Formula  Space group  System  Theory  Remark  Result  experiment
CdSnS₂  R3m, #160  -  PET-OMat-S+D3(BJ) (machine-learned potential)  without LO-TO splitting  highest optical phonon frequency at Γ 300 cm^-1  -
chalcopyrite copper aluminum disulfide (110) surface  -  film thickness 7.5 Å  DFT-PBE  -  conduction band minimum below the vacuum level 3.73 eV  -
MoNiSi  -  slab cut parallel to the (110) plane, about 10 Å thick, orientation given in the ordered crystal's axes, with vanadium in place of the outermost molybdenum  DFT-PBE  -  average DOS within approximately ±0.2 eV of the Fermi level 1.304 states/eV per atom; spin polarization near the Fermi level 36.56 %; maximum site-projected spin moment 1.645 Bohr magnetons  -
NaAlSi  P4/nmm  (100) surface, 16.4 Å film  DFT-PBEsol  -  calculated bandgap 0.00 eV  bulk NaAlSi (P4/nmm): band gap = 0 eV (a metal, no gap)
RuCuAl₄  P4/mmm, #123  point defect Bᵢ (q = 0), 24-atom supercell, elemental reference states  TPSS  doubtful: it includes the strain energy of another functional's geometry  energy of formation 0.09 eV  -
SnSi7Ge8  I-4m2  neutral H interstitial, 32-atom cell, from the pure elements  DFT (LDA)  -  energy of formation 1.06 eV  -
Al2Cu  P-3m1  (10-10) surface, 14.7 Å film  EAM (force field)  -  specific surface energy 1.30 J/m²  -
CoNiSi4  P4/mmm  Ru substituting for Co, 1 in 4  MACE-MPA-0 (machine-learned potential)  -  substitutional energy 0.65 eV  -
ordered Ga₀.₄Al₀.₆As₀.₈Sb₀.₂ (11-20) surface  R3m, #160  film thickness 8.2 Å  PET-MAD-S 1.6 (machine-learned potential)  -  specific surface energy 0.71 J/m²  -
Mn2CdSi  P4/mmm  (110) surface, 5.8 Å film  PET-OMat-S (machine-learned potential)  -  specific surface energy 1.12 J/m²  -
Cd₃Hg₃S₃TeSe₂  P31m, #157  -  DFT-PBEsol  -  theoretical density 6.582 g/cm3; mean distance to the closest neighbouring atom 2.578 Å; cell length a 7.415 Å; c lattice constant 6.997 Å; average nearest-neighbor distance around Te (CN = 4) 2.778 Å; average nearest-neighbor distance around Se (CN = 4) 2.628 Å  -
SrAlSi (11-20) surface  P-6m2, #187  film thickness 10.6 Å  DFT-PBEsol  -  specific surface energy 1.03 J/m²  -
Ca₂GaSb (010) surface  Amm2, #38  film thickness 6.9 Å  PBE+D4  -  electron work function 3.22 eV  -
SrCu₂Sb₂  P4/nmm, #129  point defect Cu_Sb (q = 0) (5-fold site), supercell size: 30 atoms  DFT-PBE  -  avg. 1NN radial relaxation around the defect (+ outward, − inward) -0.157 Å; largest displacement of a host atom 0.186 Å  -
ScSbTe₃  -  two-dimensional crystal  hybrid DFT (HSE06)  doubtful  conduction band minimum below the vacuum level 3.27 eV  -
SnO2  P42/nmc  -  DFT-PBE  -  atomic volume 11.9 Å^3/atom  SnO2 (P42/mnm): volume = 11.91 Å³/atom (diffraction)
MnFeCoNi  Pmm2, #25  -  MEAM (force field)  -  atomic volume 11.5 Å^3/atom  -
HfGeO₄ (hafnium germanate)  Cmmm, #65  (100) surface plane, film thickness 16.5 Å  HSE06@PBE  -  calculated smallest direct gap 2.561 eV  -
CoNiGeSi  Pmm2, #25  -  DFT-PBE  -  calculated bandgap 0.00 eV  -
ordered In₀.₅Al₀.₅GaO₃  R3, #146  -  SevenNet-l3i5 (machine-learned potential)  -  elastic tensor component C44 69.80 GPa; highest phonon frequency at q = 0 for the cell used in the calculation 647.4 cm^-1; E_mix (ref. InAl₃O₆ and InGa₃O₆, both R3) -0.160 meV per atom; VRH Poisson's ratio 0.310; aggregate compressional wave velocity V_P 7.030 km s⁻¹; aggregate shear-wave velocity V_S 3.687 km s⁻¹  -
CoTi  Pm-3m  (110) surface, 16.6 Å film  RPBE  doubtful: it includes the strain energy of another functional's geometry  specific surface energy 1.71 J/m²  -
thortveitite-type Mg2As2O7  C2/m  (110) surface, 10.2 Å film  DFT-PBEsol  doubtful: the cells may differ in a second way, such as a distortion that only some of them made, so their differences needn't come from the stated change  calculated smallest direct gap 3.327 eV  -
RuRhAgAl  F-43m, #216  point defect Mn_Ru, substituted fraction x = 1/8  DFT-PBE  -  substitutional energy -0.78 eV  -
ordered Si₂.₅Ge₀.₅N₄  Pm, #6  point defect C_N (site 3 of 8), substituted fraction x = 1/16  RPBE+D3  doubtful: it includes the strain energy of another functional's geometry  substitutional energy 3.02 eV  -